Simulation summary

Calculations on AlN (Fm-3m) (P = 10 GPa) with r2SCAN yield a volume of 7.9 Å³ per atom. In experiments on AlN (P63mc) at ambient pressure, the volume is 10.43 Å³/atom (diffraction).
With MACE-MPA-0 (machine-learned potential), we obtain for V4WRu (P4/mmm) a lowest optical phonon at the zone centre (negative if imaginary) of 95.09 cm⁻¹.